Simulation summary

GaH$_{2}$F in P4/mmm, tetragonal | SevenNet-0 (machine-learned potential) | average volume per atom 11.4 A^3/atom
TaVO$_{5}$ in Pm, monoclinic, P = 15 GPa | GW (G₀W₀@PBE) | computed energy band gap 2.45 eV
YInN$_{2}$ in C2/m, monoclinic, C2/m-type ordering | DFT (PBE) (remark: doubtful: it includes the strain energy of another functional's geometry) | total-energy difference E − E(ordered Cm) 17.11 meV atom⁻¹
rock-salt indium(III) arsenide in Fm$\bar{3}$m, cubic | PBEsol+D3 | average volume per atom 22.0 A^3/atom; vs observed: InAs (F-43m): volume 27.79 Å³/atom (diffraction)
CdMnSeTe in P3m1, trigonal, using the CdZnSeTe cell parameters | DFT (PBEsol) (remark: doubtful: the average over energy may be far from the value at the Fermi level itself, and can even change the other way) | DOS near E$_{F}$ (about ±0.2 eV) 0.114 states/eV per atom | spin polarization P close to the Fermi level -36.78 %
LiBO2 in P21/c, at 6 GPa | DFT (PBEsol) | unit cell dimension a 6.009 Å | unit-cell parameter b 4.323 Å | c-axis length 5.797 Å | calculated density 2.589 g cm⁻³ | mean nearest-neighbour (NN) spacing 1.485 Å | shortest B–X distance (X in the first shell) 1.329 Å; vs observed: LiBO2 (P21/c) at ambient pressure: density 2.18 g/cm³; LiBO2 (monoclinic, infinite BO2 chains, P21/c): a = 5.853, b = 4.346 Å (single crystal, P2_1/c setting, single-crystal XRD, on the paper's own axes)
ScInN$_{2}$ in R$\bar{3}$m, rhombohedral, (0001) in-plane biaxial strain of -1% | DFT (r2SCAN) | energy relative to the unstrained structure 3.511 meV atom⁻¹ | mean in-plane normal stress in the tension-positive convention -4.774 GPa
Pd4GeSi in Pmmn | WC (remark: doubtful: it includes the strain energy of another functional's geometry) | formation energy per atom -0.47 eV atom⁻¹
Sr$_{2}$ZrHfO$_{6}$ in Amm2, orthorhombic, relaxed from the Cm phase | vdW-DF-C09 (remark: doubtful: it includes the strain energy of another functional's geometry) | formation energy per atom -3.66 eV atom⁻¹
Cu3Au-type La$_{3}$In, (110) in-plane biaxial strain of +2% | MACE-MPA-0 (machine-learned potential) (remark: without LO-TO splitting) | ω$_{max}$(Γ) 89 cm-1
fluorite titania | PBE+U | computed energy band gap 1.78 eV; vs observed: TiO2 (anatase, I41/amd): band gap 3.2 eV (bulk)
Ti$_{2}$Ni$_{3}$C$_{4}$ in P6$_{3}$/mmc, hexagonal | DFT (PBE) | unit cell dimension a 3.153 Å | c-axis length 20.61 Å